At the DFT-HSE06 level, zircon-type LuVO4 (space group I41/amd) shows a calculated bandgap energy of 4.48 eV. In the lab, it shows a band gap of 3.79 eV (normal-incidence reflectance maximum).